Volume: calculated and measured

### C10H6O2N2F6 (P-1)
| source | value | notes |
|---|---|---|
| r2SCAN+D3(BJ) | 9.823 Å³/atom | calculated |
| r2SCAN+D4 | 9.841 Å³/atom | calculated |
| SevenNet-0+D3(BJ) (machine-learned potential) | 10.12 Å³/atom | calculated |
| r2SCAN+rVV10 | 9.56 Å³/atom | calculated |
| rVV10 | 9.876 Å³/atom | calculated |
| HSE06+D3(BJ) | 10.4 Å³/atom | calculated |
| expt. | 10.64 Å³/atom | 294 K, diffraction |

### Hg3Te2I2 (C2/c)
| source | value | notes |
|---|---|---|
| r2SCAN+rVV10 | 35.3 Å³/atom | calculated |
| expt. | 34.77 Å³/atom | diffraction |

### NH4AlF4 (P42/mbc)
| source | value | notes |
|---|---|---|
| r2SCAN+rVV10 | 7.93 Å³/atom | calculated |
| expt. | 8.12 Å³/atom | diffraction |

### Ca4GdO(BO3)3 (Cm)
| source | value | notes |
|---|---|---|
| HSE06 | 12.57 Å³/atom | calculated |
| optB88-vdW | 12.56 Å³/atom | calculated |
| r2SCAN | 12.5 Å³/atom | calculated |
| PBE | 12.83 Å³/atom | calculated |
| HSE06+D3 | 12.22 Å³/atom | calculated |
| PBEsol | 12.34 Å³/atom | calculated |
| vdW-DF2 | 13.19 Å³/atom | calculated |
| PBE0 | 12.56 Å³/atom | calculated |
| expt. | 12.49 Å³/atom | diffraction |

### C4H7KO6 (Cc)
| source | value | notes |
|---|---|---|
| r2SCAN+rVV10 | 9.59 Å³/atom | calculated |
| expt. | 9.98 Å³/atom | 291 K, diffraction |

### HfSiS (P4/nmm)
| source | value | notes |
|---|---|---|
| PET-OMat-S+D3(BJ) (machine-learned potential) | 16.17 Å³/atom | calculated |
| PET-MAD-S 1.6 (machine-learned potential) | 16.56 Å³/atom | calculated |
| BLYP | 17.71 Å³/atom | calculated |
| LDA | 15.87 Å³/atom | calculated |
| AM05 | 16.07 Å³/atom | calculated |
| PBE | 16.68 Å³/atom | calculated |
| rVV10 | 17.09 Å³/atom | calculated |
| PBEsol | 16.18 Å³/atom | calculated |
| expt. | 16.52 Å³/atom | diffraction |

### C4H5N3O5 (Cmc21)
| source | value | notes |
|---|---|---|
| r2SCAN+rVV10 | 9.15 Å³/atom | calculated |
| expt. | 9.65 Å³/atom | 150 K, diffraction |

### ZnNiP4O12 (C2/c)
| source | value | notes |
|---|---|---|
| r2SCAN+U | 11.67 Å³/atom | calculated |
| expt. | 11.65 Å³/atom | diffraction |

### CsTaB2O6 (Pmn21)
| source | value | notes |
|---|---|---|
| r2SCAN | 14.62 Å³/atom | calculated |
| r2SCAN+rVV10 | 14.4 Å³/atom | calculated |
| HSE06 | 14.66 Å³/atom | calculated |
| HSE06+D3 | 14.31 Å³/atom | calculated |
| PBE | 15.06 Å³/atom | calculated |
| expt. | 14.41 Å³/atom | diffraction |

### Ca5(BO3)3F (Cm)
| source | value | notes |
|---|---|---|
| vdW-DF-cx | 12.51 Å³/atom | calculated |
| r2SCAN+rVV10 | 12.43 Å³/atom | calculated |
| B3LYP | 12.91 Å³/atom | calculated |
| MACE-MPA-0 (machine-learned potential) | 12.99 Å³/atom | calculated |
| PBE | 12.93 Å³/atom | calculated |
| LDA | 11.93 Å³/atom | calculated |
| HSE06 | 12.63 Å³/atom | calculated |
| AM05 | 12.57 Å³/atom | calculated |
| expt. | 12.59 Å³/atom | diffraction |

### CaCu5-type ThIr5
| source | value | notes |
|---|---|---|
| r2SCAN+SOC | 17.62 Å³/atom | calculated |
| MACE-MPA-0 (machine-learned potential) | 17.98 Å³/atom | calculated |
| r2SCAN | 17.62 Å³/atom | calculated |
| PBE | 17.9 Å³/atom | calculated |
| PET-OMat-S (machine-learned potential) | 17.92 Å³/atom | calculated |
| r2SCAN+rVV10 | 17.45 Å³/atom | calculated |
| PBEsol | 17.33 Å³/atom | calculated |
| expt. | 17.48 Å³/atom | diffraction |

### orthorhombic SrZrO3 (Pnma)
| source | value | notes |
|---|---|---|
| HSE06 | 13.79 Å³/atom | calculated |
| PET-OMat-S (machine-learned potential) | 14.15 Å³/atom | calculated |
| revPBE | 14.39 Å³/atom | calculated |
| LDA | 13.37 Å³/atom | calculated |
| PBE0 | 13.79 Å³/atom | calculated |
| SevenNet-l3i5 (machine-learned potential) | 14.33 Å³/atom | calculated |
| SevenNet-l3i5+D3(BJ) (machine-learned potential) | 14.07 Å³/atom | calculated |
| r2SCAN | 13.89 Å³/atom | calculated |
| expt. | 13.79 Å³/atom | diffraction |